Relaxed structures from a DFT study of P on S's site in Sb2S3 (Pnma)

They can include metastable forms and reference structures, such as a clean host or a free molecule. Learned potentials proposed many of the starting structures, and made any amorphous part.

A periodic cell (PS71Sb48, charge +5), relaxed in r2SCAN+rVV10:
120
Lattice="0 11.4668 -11.2231 0 -11.4668 -11.2231 -11.522 0 -11.2231" pbc="T T T"
S -11.516 -0.53 -29.88
Sb -9.617 -1.174 -28.1
Sb -11.515 -4.521 -27.371
S -11.518 1.464 -27.263
S -7.726 1.468 -26.994
S -7.639 -2.244 -26.36
S -11.514 -2.304 -26.304
Sb -9.658 2.781 -26.201
S -9.548 -5.19 -25.553
S -9.58 6.3 -25.601
S -9.853 0.534 -24.312
S -5.77 0.53 -24.233
Sb -9.586 -3.155 -24.043
Sb -5.74 -3.17 -23.921
S -11.52 -8.008 -23.475
P -11.513 1.467 -23.544
S -7.768 3.415 -23.446
S -11.513 -4.281 -22.808
S -7.657 -4.268 -22.752
S -11.517 7.13 -22.796
S -7.708 7.145 -22.739
Sb -3.845 1.144 -22.496
Sb -7.625 1.174 -22.452
Sb -5.886 4.518 -21.819
Sb -9.546 -6.86 -21.701
S -1.882 -1.438 -21.463
Sb -9.708 4.477 -21.452
S -9.623 10.026 -21.464
S -9.701 -1.469 -21.446
S -5.709 -1.464 -21.388
S -5.84 2.247 -20.785
S -9.592 -9.128 -20.69
S -1.926 2.341 -20.693
S -9.596 2.145 -20.521
Sb -3.779 -2.548 -20.164
Sb -11.511 8.929 -20.176
Sb -7.718 8.915 -20.166
Sb -11.514 -2.712 -20.125
S -7.607 -6.261 -19.988
Sb -7.577 -2.504 -19.957
S -7.823 5.118 -19.971
S -3.906 5.212 -19.988
S -11.516 -0.47 -18.772
S -3.75 -0.496 -18.658
Sb 0.001 3.116 -18.662
S -7.757 10.971 -18.663
S -7.653 -0.415 -18.613
Sb -7.589 -8.265 -18.502
Sb -3.92 3.209 -18.503
Sb -7.681 3.094 -18.194
Sb -11.519 3.105 -18.097
S -5.784 -3.336 -17.984
S -5.719 8.133 -17.992
S -9.599 -3.35 -17.894
S -1.895 -3.453 -17.83
S -9.61 8.013 -17.832
S -9.55 -7.221 -17.219
S -5.726 -7.104 -17.185
S -1.965 4.246 -17.213
S -5.787 4.362 -17.185
S -1.944 -7.159 -17.04
S -9.575 4.309 -17.045
Sb -1.884 -1.171 -16.875
Sb -5.652 -1.093 -16.939
Sb -5.852 10.376 -16.946
Sb -9.457 -1.166 -16.76
Sb -11.518 -4.501 -16.078
Sb -7.675 -4.528 -16.068
Sb -3.832 6.935 -16.063
Sb -3.804 -4.542 -16.022
Sb -7.704 6.926 -16.015
S -3.796 1.455 -15.768
S -3.884 -9.949 -15.742
S -7.641 1.522 -15.745
S -7.676 -2.199 -15.17
S -3.832 9.267 -15.168
S -11.518 -2.247 -15.099
S -3.866 -2.244 -15.136
Sb -1.866 2.76 -14.961
Sb -5.821 -8.858 -14.45
Sb -5.705 2.602 -14.455
Sb -1.937 -8.837 -14.442
Sb -9.595 2.631 -14.438
S -1.928 6.299 -14.376
S -1.953 -5.194 -14.334
S -5.81 -5.146 -14.332
S -5.694 6.321 -14.328
S -1.65 0.538 -13.101
S -1.924 -10.93 -13.019
S -9.597 0.537 -13.02
S -5.754 0.529 -13.007
Sb -1.926 -3.16 -12.827
Sb -9.611 -3.17 -12.75
Sb -5.773 -3.171 -12.702
Sb -1.903 8.298 -12.748
S -3.875 -8.027 -12.233
S -7.647 3.439 -12.231
S -3.747 3.41 -12.224
S -3.849 -4.268 -11.534
S -3.801 7.146 -11.511
Sb -0.002 -10.288 -11.291
Sb -7.684 1.142 -11.272
Sb -3.901 1.171 -11.23
Sb -5.632 4.517 -10.591
Sb -1.974 -6.856 -10.478
S -5.79 -1.467 -10.166
S -1.806 -1.462 -10.226
Sb -1.81 4.468 -10.233
Sb -0.002 0.52 -9.87
S -5.677 2.24 -9.562
S -1.924 2.138 -9.299
S -0.001 -6.219 -8.734
Sb -3.924 -2.505 -8.73
S -3.692 5.114 -8.746
S -0.001 5.176 -8.509
S -3.853 -0.415 -7.391
Sb -3.832 3.092 -6.966
S -1.908 -3.353 -6.666
Sb -2.049 -1.169 -5.531
S -0.001 1.527 -4.512

A periodic cell (PS35Sb24, charge +5), relaxed in r2SCAN+rVV10 with forces of up to 0.10 eV/Å left:
60
Lattice="0 0 -11.2231 0 -11.4668 0 -11.522 0 0" pbc="T T T"
Sb -11.095 -11.054 -11.15
Sb -9.139 -6.373 -10.934
Sb -2.385 -6.404 -10.758
Sb -5.768 -6.852 -10.409
P -0.044 -8.014 -10.216
S -9.764 -1.467 -10.213
S -1.925 -1.443 -10.155
S -5.75 -1.514 -10.121
S -9.908 -9.287 -9.661
S -1.731 -9.089 -9.494
S -5.781 -9.096 -9.413
Sb -0.082 -2.677 -8.993
Sb -3.846 -2.564 -8.892
S -11.375 -6.514 -8.753
S -7.77 -6.215 -8.786
S -3.854 -6.177 -8.702
Sb -7.504 -2.566 -8.667
S -7.746 -0.466 -7.356
Sb -7.706 -8.338 -7.299
Sb -3.768 -8.326 -7.284
S -0.031 -0.643 -7.347
S -3.818 -0.53 -7.349
Sb -11.514 -8.404 -6.914
S -5.854 -3.402 -6.762
S -9.57 -3.519 -6.516
S -1.96 -3.517 -6.518
S -5.803 -7.271 -6.074
S -1.919 -7.204 -5.885
S -9.589 -7.238 -5.783
Sb -9.681 -1.208 -5.657
Sb -5.755 -1.159 -5.688
Sb -1.921 -1.21 -5.654
Sb -11.513 -4.616 -4.856
Sb -7.732 -4.678 -4.834
Sb -3.743 -4.703 -4.79
S -3.865 -9.981 -4.652
S -0.024 -10.103 -4.57
S -7.737 -10.033 -4.545
S -3.981 -2.419 -3.825
S -0.006 -2.363 -3.811
S -7.597 -2.427 -3.749
Sb -5.781 -8.854 -3.47
Sb -1.947 -8.961 -3.354
Sb -9.645 -8.891 -3.415
S -5.754 -5.397 -3.079
S -9.606 -5.26 -3.083
S -1.927 -5.244 -3.076
Sb -5.791 -3.238 -1.971
S -1.958 -10.953 -1.851
S -9.431 -11.022 -1.798
S -5.662 -10.838 -1.764
Sb -9.661 -3.154 -1.697
Sb -1.898 -3.15 -1.609
S -7.59 -7.945 -1.055
S -3.845 -7.901 -0.999
S -7.824 -4.298 -0.258
S -3.701 -4.328 -0.255
S -0.016 -4.266 -0.346
Sb -7.484 -10.264 -0.079
Sb -3.604 -10.255 -0.106

A periodic cell (PS71Sb48, charge +5), relaxed in r2SCAN+rVV10:
120
Lattice="0 11.4668 -11.2231 0 -11.4668 -11.2231 -11.522 0 -11.2231" pbc="T T T"
S -11.505 -0.582 -29.813
Sb -9.657 -1.181 -28.085
Sb -11.493 -4.578 -27.282
S -7.735 1.46 -26.988
S -7.641 -2.405 -26.122
Sb -9.662 2.715 -26.059
S -9.596 6.279 -25.602
S -9.644 -5.295 -25.524
S -9.473 0.495 -24.257
Sb -5.942 -3.214 -24.212
S -5.733 0.564 -24.245
Sb -9.672 -3.257 -24.05
S -11.487 -8.03 -23.463
S -7.547 3.536 -23.538
S -7.727 -4.263 -22.783
S -11.505 7.239 -22.816
S -7.834 7.138 -22.723
Sb -7.545 1.208 -22.621
Sb -11.445 -10.322 -22.488
Sb -11.065 0.366 -22.365
Sb -3.756 1.19 -22.406
Sb -9.045 5.018 -22.091
Sb -9.679 -6.903 -21.688
Sb -5.493 4.609 -21.713
S -9.722 -1.511 -21.421
S -5.662 -1.484 -21.357
S -1.828 -1.383 -21.418
S -9.614 10.07 -21.406
S -9.923 2.193 -20.929
S -9.587 -9.169 -20.693
S -1.89 2.285 -20.705
S -5.687 2.352 -20.727
Sb -11.488 8.874 -20.286
Sb -3.734 -2.481 -20.088
Sb -7.695 8.983 -20.096
S -11.391 4.943 -20.014
S -7.627 5.242 -20.039
S -11.514 -6.272 -19.89
S -7.781 -6.214 -19.861
S -3.912 -6.166 -19.934
Sb -7.443 -2.567 -19.945
S -3.75 5.248 -19.922
S -7.689 -0.461 -18.628
S -3.76 -0.451 -18.603
S -7.729 10.981 -18.582
Sb -7.592 -8.363 -18.55
Sb -7.722 3.202 -18.467
Sb -3.843 3.164 -18.466
Sb -0.028 3.134 -18.428
Sb -11.489 3.089 -18.132
S -5.782 -3.348 -18.025
S -9.615 -3.44 -17.889
S -1.957 -3.459 -17.758
S -5.829 8.003 -17.807
S -9.565 7.987 -17.748
S -5.848 4.283 -17.256
S -5.677 -7.264 -17.213
S -9.631 -7.263 -17.097
S -1.886 -7.159 -17.114
S -9.564 4.32 -17.097
S -1.927 4.254 -17.15
Sb -9.67 -1.185 -16.88
Sb -1.87 -1.159 -16.898
Sb -5.812 -1.114 -16.909
Sb -5.741 10.282 -16.872
Sb -7.734 -4.586 -16.119
Sb -3.878 6.874 -16.091
Sb -3.736 -4.649 -15.995
Sb -7.711 6.842 -16.047
S -3.82 -10.049 -15.805
S -7.652 1.432 -15.821
S -0.012 1.367 -15.833
S -11.491 1.465 -15.76
S -3.838 1.521 -15.842
S -7.657 -2.301 -15.187
S -0.005 -2.317 -15.063
S -3.865 9.148 -15.12
S -3.956 -2.381 -14.981
Sb -5.721 -8.879 -14.65
Sb -5.789 2.57 -14.584
Sb -1.907 2.55 -14.624
Sb -1.925 -8.933 -14.473
Sb -9.563 2.542 -14.488
S -1.912 6.266 -14.355
S -5.806 -5.305 -14.348
S -1.935 -5.247 -14.29
S -5.723 6.16 -14.312
Sb -5.639 -3.198 -13.068
S -1.927 0.569 -13.074
S -1.883 -10.953 -12.991
S -9.527 0.521 -12.991
S -5.671 0.596 -12.984
Sb -9.632 -3.14 -12.881
Sb -1.909 8.308 -12.873
Sb -1.887 -3.187 -12.752
S -3.77 -8.024 -12.232
S -7.682 3.466 -12.195
S -3.907 3.58 -12.223
S -3.855 -4.244 -11.586
S -0.052 -4.373 -11.505
S -3.705 7.155 -11.484
Sb -3.628 1.218 -11.38
Sb -7.594 1.188 -11.204
Sb -2.476 5.047 -10.736
Sb -1.834 -6.9 -10.471
Sb -6.023 4.64 -10.446
P -0.085 3.456 -10.259
S -1.998 -1.479 -10.158
S -5.826 -1.425 -10.191
S -1.737 2.364 -9.52
S -5.812 2.401 -9.405
Sb -3.944 -2.576 -8.972
Sb -0.1 -2.621 -8.857
S -0.049 -0.553 -7.4
S -3.903 -0.549 -7.392
Sb -3.739 3.197 -7.267
S -1.955 -3.45 -6.63
Sb -1.984 -1.172 -5.661
Sb -0.055 -4.562 -4.927
S -0.005 -2.302 -3.891

A periodic cell (PS35Sb24, charge +5), relaxed in r2SCAN+rVV10:
60
Lattice="0 0 -11.2231 0 -11.4668 0 -11.522 0 0" pbc="T T T"
Sb -7.349 -10.524 -11.088
Sb -0.293 -11.075 -10.725
Sb -5.638 -6.914 -10.499
Sb -1.925 -6.97 -10.379
S -1.882 -1.525 -10.278
S -9.771 -1.557 -10.244
S -5.92 -1.441 -10.214
Sb -9.614 -6.382 -10.049
S -9.738 -8.946 -9.863
S -5.797 -9.191 -9.454
S -1.905 -9.263 -9.404
Sb -7.766 -2.532 -8.874
Sb -0.063 -2.688 -8.8
S -3.756 -6.356 -8.749
Sb -4.03 -2.485 -8.706
S -7.683 -6.174 -8.534
S -0.081 -6.168 -8.484
S -0.091 -0.58 -7.453
S -7.809 -0.479 -7.432
S -3.882 -0.417 -7.411
Sb -7.627 -8.361 -7.23
Sb -0.066 -8.378 -7.176
Sb -3.814 -8.482 -7.092
S -5.782 -3.341 -6.849
S -9.689 -3.446 -6.693
S -2.045 -3.441 -6.699
S -5.739 -7.273 -5.996
S -1.933 -7.283 -5.901
S -9.61 -7.219 -5.913
Sb -9.676 -1.187 -5.689
Sb -5.865 -1.153 -5.675
Sb -2.009 -1.203 -5.634
Sb -3.895 -4.591 -4.86
Sb -0.054 -4.553 -4.91
Sb -7.752 -4.592 -4.811
S -0.029 -10.081 -4.676
S -7.704 -10.045 -4.577
S -3.769 -10.004 -4.457
S -7.704 -2.273 -3.993
S -3.954 -2.303 -3.946
S -0.101 -2.305 -3.926
Sb -9.645 -8.704 -3.807
Sb -5.809 -8.915 -3.26
Sb -1.833 -8.905 -3.333
S -2.017 -5.273 -3.199
S -9.629 -5.2 -3.184
S -5.839 -5.268 -3.134
S -5.707 -10.993 -1.77
S -1.848 -10.93 -1.651
Sb -1.99 -3.272 -1.654
Sb -5.786 -3.272 -1.569
S -9.789 -10.637 -1.529
Sb -9.651 -3.214 -1.526
S -7.747 -8.17 -1.057
S -3.851 -8.028 -0.932
P -9.831 -8.679 -0.81
S -0.057 -4.417 -0.445
S -7.739 -4.358 -0.315
S -3.883 -4.362 -0.312
Sb -3.766 -10.372 -0.049

A periodic cell (PS35Sb24, charge +4, atomic moments summing to 0.5 μB), relaxed in r2SCAN+rVV10 with forces of up to 0.20 eV/Å left:
60
Lattice="0 0 -11.2231 0 -11.4668 0 -11.522 0 0" pbc="T T T"
Sb -0.016 -10.707 -11.054
Sb -5.755 -6.973 -10.61
Sb -9.595 -6.86 -10.297
Sb -1.898 -6.862 -10.274
S -5.787 -1.4 -10.204
S -9.603 -1.51 -10.094
S -1.967 -1.473 -10.098
S -9.727 -9.211 -9.56
S -1.811 -9.202 -9.507
S -5.747 -9.136 -9.434
Sb -7.627 -2.626 -8.998
Sb -3.921 -2.61 -9.014
Sb -0.023 -2.595 -8.754
S -7.798 -6.275 -8.695
S -3.709 -6.264 -8.685
S -11.51 -6.234 -8.558
S -7.623 -0.653 -7.311
S -3.912 -0.645 -7.309
S -0.015 -0.56 -7.309
Sb -3.841 -8.353 -7.207
Sb -7.666 -8.345 -7.179
Sb -11.494 -8.357 -7.132
S -9.602 -3.469 -6.599
S -1.939 -3.48 -6.578
S -5.753 -3.586 -6.439
S -5.754 -7.172 -6.026
S -1.891 -7.253 -5.856
S -9.574 -7.23 -5.846
Sb -1.937 -1.185 -5.553
Sb -5.776 -1.146 -5.615
Sb -9.603 -1.195 -5.539
Sb -0.005 -4.459 -5.091
Sb -7.568 -4.566 -4.862
Sb -3.949 -4.569 -4.856
S -0.007 -10.049 -4.598
S -7.72 -10.017 -4.501
S -3.803 -9.997 -4.516
S -0.003 -2.297 -3.897
S -7.755 -2.378 -3.776
S -3.772 -2.387 -3.754
Sb -9.646 -8.795 -3.468
Sb -1.874 -8.759 -3.497
Sb -5.754 -8.913 -3.2
S -5.763 -5.224 -3.06
S -9.81 -5.26 -2.862
S -1.688 -5.276 -2.866
P -11.501 -6.182 -1.984
S -5.754 -10.943 -1.758
S -9.734 -10.775 -1.652
S -1.778 -10.741 -1.645
Sb -5.75 -3.126 -1.582
Sb -1.909 -3.057 -1.455
Sb -9.584 -3.058 -1.434
S -7.654 -7.971 -0.965
S -3.862 -7.975 -0.973
S -7.666 -4.238 -0.276
S -3.822 -4.224 -0.281
S -11.507 -4.232 -0.184
Sb -7.724 -10.265 -0.018
Sb -3.82 -10.26 -0.016

A periodic cell (PS71Sb48, charge +4, atomic moments summing to 0.5 μB), relaxed in r2SCAN+rVV10:
120
Lattice="0 11.4668 -11.2231 0 -11.4668 -11.2231 -11.522 0 -11.2231" pbc="T T T"
S -11.521 -0.49 -29.825
Sb -11.515 3.125 -29.691
Sb -9.594 -1.19 -28.047
S -11.518 1.414 -27.086
S -7.729 1.417 -26.972
S -7.713 -2.312 -26.304
Sb -9.646 2.686 -25.995
S -9.654 -5.209 -25.498
S -9.826 6.164 -25.364
P -11.519 5.198 -24.58
S -5.778 0.52 -24.229
S -9.747 0.706 -24.163
Sb -5.773 -3.151 -24.064
Sb -9.618 -3.153 -24
S -7.682 3.478 -23.438
S -7.686 -4.256 -22.767
S -7.676 7.197 -22.772
Sb -7.769 1.194 -22.497
Sb -3.889 1.16 -22.459
Sb -5.758 4.513 -21.787
Sb -9.596 -6.886 -21.649
Sb -9.599 4.584 -21.577
S -9.601 -1.455 -21.38
S -1.95 -1.467 -21.385
S -5.761 -1.426 -21.445
S -9.571 9.992 -21.383
S -9.741 2.234 -20.829
S -9.585 -9.17 -20.697
S -5.788 2.307 -20.69
S -1.928 2.299 -20.698
Sb -7.642 -2.566 -20.206
Sb -3.861 -2.576 -20.207
Sb -7.655 8.882 -20.205
S -7.812 5.175 -19.958
S -11.519 -6.255 -19.904
S -7.696 -6.248 -19.941
S -3.822 5.22 -19.947
S -7.67 -0.575 -18.605
S -3.914 -0.581 -18.601
S -7.61 10.875 -18.597
Sb -7.636 -8.306 -18.53
Sb -3.876 3.165 -18.536
Sb -7.721 3.13 -18.331
S -9.602 -3.451 -17.88
S -1.911 -3.439 -17.855
S -9.616 8.023 -17.854
S -5.779 -3.511 -17.789
S -5.744 7.958 -17.784
S -9.591 -7.249 -17.155
S -5.705 -7.173 -17.229
S -1.918 4.217 -17.157
S -5.813 4.29 -17.228
S -1.906 -7.187 -17.07
S -9.618 4.279 -17.076
Sb -5.781 -1.165 -16.882
Sb -5.744 10.303 -16.876
Sb -9.614 -1.168 -16.838
Sb -1.942 -1.186 -16.826
Sb -7.456 -4.541 -16.19
Sb -4.074 6.919 -16.186
Sb -0.001 -4.54 -16.116
Sb -3.725 -4.61 -15.977
Sb -7.805 6.853 -15.978
S -3.861 -10.006 -15.801
S -3.788 1.428 -15.751
S -7.665 1.462 -15.81
S -7.741 -2.386 -15.052
S -3.814 -2.304 -15.084
S -0.005 -2.271 -15.122
S -3.779 9.068 -15.044
Sb -1.876 2.686 -14.772
Sb -5.788 -8.932 -14.491
Sb -1.927 -8.935 -14.496
Sb -9.598 2.529 -14.504
Sb -5.734 2.539 -14.484
S -5.71 -5.221 -14.327
S -1.873 -5.207 -14.273
S -5.816 6.241 -14.327
S -1.692 6.162 -14.15
S -1.954 -10.958 -12.98
S -9.566 0.513 -12.982
S -5.745 0.515 -13.014
S -1.776 0.703 -12.948
Sb -5.757 -3.151 -12.837
Sb -1.913 -3.153 -12.772
Sb -9.621 -3.113 -12.658
Sb -1.912 8.349 -12.669
S -3.877 -8.018 -12.215
S -0.002 -8.038 -12.24
S -7.64 3.449 -12.219
S -3.844 3.475 -12.235
S -3.844 -4.256 -11.539
S -0.003 -4.272 -11.506
S -3.849 7.203 -11.548
S -0.004 7.25 -11.369
Sb -0.001 -10.292 -11.268
Sb -3.759 1.194 -11.288
Sb -7.634 1.163 -11.239
Sb -0.005 0.737 -11.087
Sb -5.747 4.506 -10.584
Sb -1.909 -6.893 -10.449
Sb -1.893 4.598 -10.33
S -5.761 -1.428 -10.216
S -1.923 -1.45 -10.159
S -1.781 2.236 -9.611
S -5.727 2.307 -9.475
Sb -3.875 -2.562 -8.982
Sb 0.001 -2.595 -8.897
Sb -0.001 8.92 -8.775
S -3.71 5.174 -8.737
S 0.001 5.199 -8.606
S -3.858 -0.574 -7.378
S -0.005 -0.548 -7.37
Sb -3.794 3.135 -7.111
Sb 0 3.155 -7.067
S -1.922 -3.454 -6.652
Sb -1.905 -1.169 -5.617
Sb -0.003 -4.446 -5.175
S -0.003 1.423 -4.532
S 0.001 -2.305 -3.956

A periodic cell (PS35Sb24, charge +4, atomic moments summing to 0.5 μB), relaxed in r2SCAN+rVV10 with forces of up to 0.17 eV/Å left:
60
Lattice="0 0 -11.2231 0 -11.4668 0 -11.522 0 0" pbc="T T T"
Sb -0.015 -10.754 -11.103
Sb -5.756 -7.003 -10.629
Sb -9.603 -6.917 -10.295
Sb -1.898 -6.907 -10.274
S -5.79 -1.432 -10.233
S -9.619 -1.566 -10.146
S -1.96 -1.522 -10.133
S -9.713 -9.258 -9.555
S -5.754 -9.165 -9.454
S -1.819 -9.24 -9.518
Sb -7.64 -2.678 -9.059
Sb -3.914 -2.656 -9.062
Sb -0.027 -2.629 -8.756
S -7.803 -6.298 -8.707
S -3.71 -6.284 -8.702
S -11.513 -6.256 -8.565
S -7.63 -0.676 -7.355
S -3.913 -0.664 -7.349
S -0.012 -0.586 -7.349
Sb -7.664 -8.364 -7.177
Sb -3.834 -8.371 -7.211
Sb -11.501 -8.381 -7.138
S -9.611 -3.49 -6.629
S -1.932 -3.494 -6.613
S -5.75 -3.596 -6.469
S -5.75 -7.177 -6.035
S -9.583 -7.252 -5.851
S -1.892 -7.279 -5.859
Sb -5.778 -1.134 -5.674
Sb -9.595 -1.211 -5.581
Sb -1.951 -1.205 -5.58
Sb -0.001 -4.491 -5.112
Sb -7.553 -4.582 -4.891
Sb -3.957 -4.579 -4.892
S -0.005 -10.082 -4.617
S -7.726 -10.027 -4.521
S -3.808 -10.014 -4.539
S -0.005 -2.326 -3.913
S -7.767 -2.396 -3.797
S -3.75 -2.401 -3.777
Sb -9.672 -8.807 -3.473
Sb -1.859 -8.803 -3.485
Sb -5.762 -8.941 -3.223
S -5.757 -5.226 -3.094
S -9.798 -5.285 -2.906
S -1.695 -5.319 -2.895
P -11.495 -6.071 -1.887
S -5.756 -10.966 -1.772
S -9.728 -10.806 -1.679
S -1.804 -10.807 -1.681
Sb -5.747 -3.132 -1.584
Sb -1.931 -3.055 -1.561
Sb -9.557 -3.055 -1.537
S -7.66 -8.006 -0.978
S -3.857 -8.009 -0.983
S -11.506 -4.283 -0.303
S -7.661 -4.249 -0.321
S -3.822 -4.234 -0.322
Sb -7.722 -10.299 -0.023
Sb -3.825 -10.297 -0.025

A periodic cell (PS71Sb48, charge +4, atomic moments summing to 0.5 μB), relaxed in r2SCAN+rVV10:
120
Lattice="0 11.4668 -11.2231 0 -11.4668 -11.2231 -11.522 0 -11.2231" pbc="T T T"
Sb -9.608 -1.204 -28.068
S -7.732 1.404 -26.982
S -7.732 -2.325 -26.312
Sb -9.651 2.713 -26.067
S -9.667 -5.226 -25.511
S -9.837 6.156 -25.38
S -5.785 0.506 -24.246
S -9.761 0.704 -24.18
Sb -5.796 -3.171 -24.065
Sb -9.632 -3.181 -24.005
S -7.684 3.463 -23.451
S -7.701 -4.28 -22.771
S -7.689 7.178 -22.781
Sb -3.914 1.15 -22.473
Sb -7.8 1.172 -22.532
Sb -5.804 4.495 -21.801
Sb -9.602 -6.903 -21.648
Sb -9.638 4.565 -21.579
S -5.774 -1.45 -21.456
S -9.608 -1.476 -21.387
S -1.962 -1.484 -21.394
S -9.587 9.975 -21.392
S -9.754 2.209 -20.847
S -9.595 -9.184 -20.688
S -5.796 2.298 -20.686
S -1.942 2.285 -20.689
Sb -7.652 -2.582 -20.209
Sb -3.872 -2.595 -20.218
Sb -7.67 8.869 -20.214
S -7.832 5.149 -19.975
S -7.705 -6.262 -19.936
S -3.839 5.205 -19.936
Sb -7.621 -8.338 -18.565
S -7.677 -0.595 -18.608
S -3.927 -0.606 -18.609
S -0.014 -0.499 -18.615
Sb -3.906 3.137 -18.551
S -7.622 10.862 -18.613
Sb -0.007 3.096 -18.493
Sb -7.743 3.105 -18.341
S -9.607 -3.468 -17.875
S -1.925 -3.46 -17.862
S -9.622 8.009 -17.871
S -5.789 -3.532 -17.782
S -5.764 7.942 -17.792
S -9.601 -7.277 -17.165
S -5.696 -7.202 -17.247
S -1.929 4.193 -17.161
S -5.841 4.264 -17.239
S -1.906 -7.188 -17.089
S -9.628 4.274 -17.087
Sb -5.787 -1.178 -16.887
Sb -5.764 10.289 -16.885
Sb -9.629 -1.184 -16.837
Sb -1.94 -1.207 -16.839
Sb -7.471 -4.556 -16.192
Sb -4.083 6.908 -16.201
Sb -0.013 -4.559 -16.123
Sb -3.741 -4.63 -15.985
Sb -7.806 6.841 -15.989
S -0.007 1.399 -15.867
S -3.858 -10.016 -15.806
S -7.68 1.445 -15.808
S -3.804 1.414 -15.758
S -7.749 -2.403 -15.05
S -3.818 -2.327 -15.087
S -0.011 -2.285 -15.138
S -3.797 9.059 -15.059
Sb -1.888 2.698 -14.817
Sb -5.792 -8.94 -14.507
Sb -1.938 -8.939 -14.487
Sb -9.604 2.523 -14.493
Sb -5.749 2.528 -14.502
S -5.716 -5.25 -14.332
S -1.873 -5.227 -14.287
S -5.828 6.223 -14.334
S -1.702 6.15 -14.157
P -0.006 5.176 -13.381
S -1.958 -10.969 -12.987
S -9.581 0.497 -12.986
S -5.753 0.505 -13.023
S -1.779 0.7 -12.961
Sb -5.76 -3.177 -12.848
Sb -1.92 -3.178 -12.784
Sb -9.625 -3.125 -12.669
Sb -1.925 8.338 -12.67
S -0.01 -8.054 -12.238
S -3.886 -8.032 -12.219
S -7.653 3.433 -12.219
S -3.858 3.464 -12.236
S -3.862 7.183 -11.557
S -3.846 -4.28 -11.549
S -0.012 -4.297 -11.509
S -0.015 7.243 -11.376
Sb -0.011 -10.306 -11.271
Sb -7.629 1.146 -11.252
Sb -3.737 1.176 -11.306
Sb -0.001 0.71 -11.107
Sb -5.732 4.497 -10.588
Sb -1.94 -6.902 -10.428
Sb -1.895 4.57 -10.347
S -5.771 -1.45 -10.234
S -1.937 -1.468 -10.167
S -1.781 2.212 -9.627
S -5.739 2.299 -9.471
Sb -3.889 -2.586 -9.003
Sb -0.01 -2.606 -8.908
S -3.709 5.156 -8.752
Sb -0.013 8.901 -8.786
S -0.008 -6.271 -8.674
S -0.008 5.17 -8.617
S -3.877 -0.601 -7.387
S -0.011 -0.565 -7.375
Sb -3.786 3.112 -7.122
Sb -0.006 3.118 -7.035
S -1.94 -3.469 -6.653
Sb -1.924 -1.182 -5.625
Sb -0.017 -4.461 -5.17
S -0.01 1.431 -4.542
S -0.013 -2.317 -3.955

A periodic cell (PS35Sb24, charge +4, atomic moments summing to 0.6 μB), relaxed in r2SCAN+rVV10 with forces of up to 0.16 eV/Å left:
60
Lattice="0 0 -11.2231 0 -11.4668 0 -11.522 0 0" pbc="T T T"
Sb -3.798 -10.326 -11.217
Sb -5.849 -7.055 -10.598
Sb -9.659 -6.949 -10.251
Sb -2.068 -6.823 -10.314
S -9.646 -1.527 -10.174
S -5.817 -1.481 -10.248
S -1.943 -1.506 -10.179
S -1.778 -9.219 -9.672
S -9.833 -9.372 -9.639
S -5.799 -9.252 -9.486
Sb -7.714 -2.721 -9.148
Sb -3.873 -2.641 -9.035
Sb -0.029 -2.568 -8.773
S -7.826 -6.371 -8.711
S -3.898 -6.323 -8.634
S -0.051 -6.261 -8.613
S -7.639 -0.702 -7.395
S -3.875 -0.614 -7.434
S -0.009 -0.548 -7.353
Sb -3.9 -8.392 -7.175
Sb -7.733 -8.422 -7.108
Sb -0.049 -8.371 -7.13
S -9.631 -3.52 -6.601
S -1.932 -3.486 -6.631
S -5.718 -3.582 -6.504
S -5.819 -7.257 -5.98
S -9.634 -7.256 -5.868
S -1.96 -7.284 -5.858
Sb -5.76 -1.176 -5.784
Sb -9.568 -1.233 -5.606
Sb -1.917 -1.213 -5.645
Sb -11.477 -4.505 -5.012
Sb -4.007 -4.552 -4.912
Sb -7.677 -4.653 -4.784
S -0.028 -10.122 -4.667
S -3.821 -10.073 -4.493
S -7.75 -10.044 -4.525
S -0.009 -2.304 -3.892
S -7.7 -2.354 -3.84
S -3.743 -2.417 -3.72
Sb -1.909 -8.91 -3.502
Sb -9.66 -8.938 -3.436
Sb -5.777 -8.941 -3.122
S -5.787 -5.265 -3.084
S -9.618 -5.204 -3.089
S -1.771 -5.289 -2.821
S -5.765 -11.014 -1.764
S -9.746 -10.949 -1.723
S -1.77 -10.927 -1.662
Sb -9.476 -3.081 -1.741
Sb -5.76 -3.177 -1.588
Sb -2.028 -2.999 -1.57
P -0.276 -6.003 -1.521
S -7.699 -8.093 -1.019
S -3.876 -8.043 -1.008
Sb -0.001 -9.529 -0.506
S -11.45 -4.293 -0.343
S -7.682 -4.286 -0.349
S -3.828 -4.256 -0.308
Sb -7.72 -10.386 -0.03
